When AlGa2Sb3 in P6_3mc is calculated with r²SCAN0, the theoretical largest energy gap near the Fermi level is 1.757 eV and the theoretical energy gap between occupied and unoccupied states is 1.757 eV.
We ran r²SCAN on the diiron carbide(010) surface in Pbcm (t_film = 4.9 Å) and found that its average DOS within approximately ±0.2 eV of the Fermi level is 0.584 states/eV per atom, its spin polarisation of the electronic states near the Fermi level is -50.55 % and its max. atomic spin moment ms is 3.045 μ_B.
When the NbTi2CN2(110) surface in I4mm (t_film = 8.6 Å) is calculated with r²SCAN+SOC, the average DOS within approximately ±0.2 eV of the Fermi level is 0.379 states/eV per atom.
When CGeSi3 in Imm2 is calculated with HSE (remark: doubtful: it includes the strain energy of another functional's geometry), the heat of formation is 0.19 eV per atom.
When the AlAu(110) surface in I4/mcm (t_film = 12.3 Å) is calculated with r²SCAN, the work function Φ is 4.32 eV.
When AgAu2Nb in P4/mmm is calculated with r²SCAN, the atomic volume is 17.4 Å³ per atom.
We ran BEEF-vdW on Hf substituting for Nb in TiNb2Mo3 in P4/mmm (1 in 8) and found that its average DOS within approximately ±0.4 eV of the Fermi level is 1.156 states/eV per atom.
When double perovskite MoYBa2O6 is calculated with PBEsol+DMFT, the maximum long-time d-shell magnetic moment in the paramagnetic phase is 0.691 μ_B and the highest instantaneous on-site magnetic moment of the d electrons is 1.633 μ_B.
When the MnAgSe2(11-20) surface in R3m (t_film = 3.7 Å) is calculated with HISS (remark: not the ground state), the net spin moment is 1.00 μ_B/atom.
We ran DD-RSH-CAM on Cd_Zn in ZnCs2Si in Cmcm (1 out of 8) and found that its theoretical largest energy gap near the Fermi level is 1.194 eV and its theoretical energy gap between occupied and unoccupied states is 1.194 eV.
We ran r²SCAN+SOC on Ti_Ca in Ni3PtCa2 in R-3m (1 out of 8) (remark: doubtful: it includes the strain energy of another functional's geometry) and found that its substitution energy E_sub is 0.43 eV.
When a (001)-oriented film of CdNaRbO2 (thickness: approx. 7 Å, indexing: ordered cell, substitution: Tl for outermost Rb) is calculated with r²SCAN, the electron affinity χ is 2.24 eV.
When Sn_Bi in BiInMg2 in P4/mmm (1 out of 8) is calculated with GGA-PBEsol, the substitution energy E_sub is -0.02 eV.
We ran HSE on a (001)-oriented film of scandium arsenide (around 14 angstroms thick, outermost scandium swapped out for yttrium) (remark: doubtful) and found that its work function Φ is 3.92 eV.
We ran r²SCAN on the Cu2La2O5(100) surface in Pbam (t_film = 8.1 Å) and found that its ⟨dNN⟩ is 2.028 Å, its height difference between the highest and lowest nuclei in the film is 7.984 Å and its min. internuclear distance is 1.870 Å.
When the Nb10Ta(100) surface in C2/m (t_film = 16.2 Å) is calculated with HSE, the work function Φ is 3.97 eV.
We ran HISS on the (010) surface of V3Cu in Cmmm (3.9 Å film) and found that its average DOS within approximately ±0.2 eV of the Fermi level is 0.610 states/eV per atom.
When the (100) surface of InGa4As4Sb in Imm2 (6.2 Å film) is calculated with HSE, the electron affinity χ is 4.54 eV.
When Hg_Li (site 3 of 4) in CuLi4Cl5 in R3m (1 out of 16) is calculated with r²SCAN, the total spin magnetic moment of the cell is 1 μ_B and the max. atomic spin moment ms is 0.237 μ_B.
When a neutral W vacancy (site 1 of 3) in NbW3S3Se5 in Cm (24-atom cell, from the pure elements) is calculated with vdW-DF-cx (remark: doubtful: it includes the strain energy of another functional's geometry), the ΔEf is 5.00 eV.
We ran HSE on the MoWTa2P4(11-20) surface in P-6m2 (t_film = 6.5 Å) and found that its work function Φ is 4.36 eV.
We ran r²SCAN on Te_In in B1 indium(III) nitride (1 out of 16) and found that its a is 4.697 Å, its average of the 6 shortest interatomic distances from the doping site is 2.341 Å and its relative change in volume per atom is 2.273 %.
When Ga6Fe17Cr in C2 is calculated with GGA-PBEsol (remark: doubtful), the a is 9.677 Å, the length of lattice vector b is 8.800 Å and the unit cell dimension c is 6.544 Å.
We ran BEEF-vdW on Co substituting for Cu in Rh2PtCuAl8 in C222 (1 in 4) (remark: doubtful: the cells may differ in a second way, such as a distortion that only some of them made, so their differences needn't come from the stated change) and found that its average DOS within approximately ±0.4 eV of the Fermi level is 0.374 states/eV per atom.
We ran rVV10 on At2Br in C2 and found that its effective mass of electrons is 0.50 m_0.
We ran LDA on the (001) surface of Cr in Pm-3n (10.7 Å film) and found that its work function Φ is 5.09 eV. In the lab, Cr (α, bcc, Im-3m) shows a work function of 4.5 eV.
We ran MACE-MPA-0 (machine-learned potential) on LaCoBC in Cc and found that its bulk modulus is 145 GPa.
We ran GGA-PBEsol on a neutral O vacancy (3-fold site) in SrBiO2Cl in P21/m (30-atom cell) and found that its theoretical largest energy gap near the Fermi level is 1.614 eV and its theoretical energy gap between occupied and unoccupied states is 1.614 eV. Experimentally, undoped SrBiO2Cl (Cmcm) has a band gap of 3.5 eV (powder).
When Al5Si in P-62m is calculated with r²SCAN+rVV10, the theoretical bandgap energy is 0.00 eV.
When Ag_Zr in Zr2Al4C5 in R-3m (1 out of 6) is calculated with HSE (remark: doubtful: it includes the strain energy of another functional's geometry), the substitution energy E_sub is 7.70 eV.
When NaIn2BiI6 in R3 is calculated with GGA-PBEsol, the bulk modulus is 14 GPa.
We ran LDA on the Al5CuY3(10-10) surface in P-62m (t_film = 18.1 Å) (remark: doubtful: it includes the strain energy of another functional's geometry) and found that its surface formation energy is 1.48 J/m2.